Q: What does HSEsol give for a (001) slab of Fr1 Sn1 Te3 (P-1, no. 2) (7.1 Å slab)?
A: The ionization potential is 3.9 eV.

Task: estimate the rVV10 result for a two-dimensional (2D) nanosheet of F6 Fe1 Y1 (C2/m, no. 12) (number of layers: 1).
Answer: electron affinity (EA) 6.8 eV

Task: estimate the HSE06 result for a F-for-O substitution in Fe1 O6 Sr2 Ta1 (Fm-3m, no. 225) (1 out of 24) (remark: not the ground state; doubtful: the run may have ended in a false, metastable or unconverged electronic or spin state).
Answer: theoretical max. energy gap near EF 2.481 eV, theoretical HOMO-LUMO energy gap ΔEHL 0.000 eV and largest atomic spin magnetic moment 4.114 Bohr magnetons
When Fe1 O6 Sr2 Ta1 (alloy, Pnma) is measured, the band gap is 2.08 eV (nanostructure, diffuse reflectance).

Task: estimate the r2SCAN result for B2 Mn2 Zr1 (I4/mmm, no. 139).
Answer: net magnetization 0.7 μB/atom

Task: estimate the PET-OMat-S (machine-learned potential) result for Sc3ZnGa3Ge2 (P-62m).
Answer: GH 34.04 GPa, Young's modulus E in the Hill approximation 89.09 GPa, elastic modulus C11 125.6 GPa, elastic modulus C12 73.02 GPa, elastic modulus C13 38.60 GPa and elastic modulus C33 146.5 GPa

Task: estimate the PET-OMat-S (machine-learned potential) result for a Cl-for-Se substitution in Al1 Cd1 In1 Se4 (I-4, no. 82) (1 out of 20).
Answer: substitution energy -0.4 eV

Task: estimate the PBEsol result for Ca1 Sb1 Sc1 (I4/mmm, no. 139).
Answer: electronic density of states near the Fermi level (within about 0.4 eV) 1.018 states/eV per atom

Task: estimate the PBEsol result for Cd5 S1 Se4 (I-4, no. 82).
Answer: lowest zone-center optical phonon frequency (negative if imaginary) 46.72 cm⁻¹

Task: estimate the MACE-MPA-0 (machine-learned potential) result for a neutral Au-on-Yb antisite (4-fold site) in Yb5Au3 (I4/mcm) (32-atom cell, Yb-rich).
Answer: energy of formation 1.6 eV

Q: What does HSE06 give for a Nb-for-Ti substitution in Cu1 Ni2 Ti1 (Pmmn, no. 59) (1 out of 8)?
A: The electronic density of states near the Fermi level (within about 0.4 eV) is 0.355 states/eV per atom.

Task: estimate the AM05 result for a neutral La-on-Ca antisite in CaLa2Zn (P4/mmm) (32-atom cell, from the pure elements) (remark: doubtful: it includes the strain energy of another functional's geometry).
Answer: energy of formation 0.1 eV

Q: What does r2SCAN give for a (10-10) surface slab of Bi1 K1 Sr1 (≈10 Å thick, Bi → Sb substitution at the outermost Bi sites)?
A: The work function Φ is 3.5 eV.

Task: estimate the PBEsol result for Cu2 La1 Ni1 (P-1, no. 2).
Answer: electronic density of states near the Fermi level (within about 0.2 eV) 0.569 states/eV per atom

Task: estimate the HSE06 result for Fe1 N1 Ti3 (Cmcm, no. 63) (remark: doubtful: it includes the strain energy of another functional's geometry).
Answer: ΔEf -0.7 eV/atom

Q: What does HSE06 give for Ca2 Ir1 Sr1 (Cmcm, no. 63)?
A: The electronic density of states near the Fermi level (within about 0.4 eV) is 0.437 states/eV per atom.

Q: What does r2SCAN give for the (110) surface of Ti3Nb2Ru5 (P4/mmm) (6.5 Å film)?
A: The work function Φ is 4.6 eV.

Task: estimate the r2SCAN+SOC result for Ag1 Sc1 Se4 Zr1 (Imma, no. 74).
Answer: theoretical max. energy gap near EF 0.461 eV and theoretical HOMO-LUMO energy gap ΔEHL 0.461 eV

Q: What does LDA give for Ag2 Ge1 Mg1 S4 (Pmn2_1, no. 31)?
A: The theoretical max. energy gap near EF is 0.927 eV and the theoretical HOMO-LUMO energy gap ΔEHL is 0.927 eV.

Task: estimate the r2SCAN result for Cr1 In2 S2 Se2 (Imma, no. 74).
Answer: net magnetization 0.5 μB/atom

Task: estimate the PBEsol result for a neutral Se self-interstitial in Pb8 Se3 Te5 (P2/m, no. 10) (cell size N_atoms = 32).
Answer: theoretical max. energy gap near EF 0.244 eV and theoretical HOMO-LUMO energy gap ΔEHL 0.244 eV

Q: What does HSE06 give for a Cd-for-Pd substitution (site 4 of 4) in Cu1 Pd9 Pt2 (P4/mmm, no. 123) (with 11.1% cadmium)?
A: The electronic density of states near the Fermi level (within about 0.4 eV) is 0.788 states/eV per atom.

Task: estimate the HSE12s result for a neutral Al-on-B antisite defect in Al2 B6 Sc1 (P6/mmm, no. 191) (cell size N_atoms = 54).
Answer: electronic density of states near the Fermi level (within about 0.4 eV) 0.138 states/eV per atom

Task: estimate the MACE-MPA-0+D3(BJ) (machine-learned potential) result for Ba2 Ge1 O2 S2 (P2_1/m, no. 11).
Answer: lowest zone-center optical phonon frequency (negative if imaginary) 49.36 cm⁻¹

Q: What does SOGGA give for Ba2UMnS2O4 (I4/mmm)?
A: The net magnetization is 0.5 μB/atom.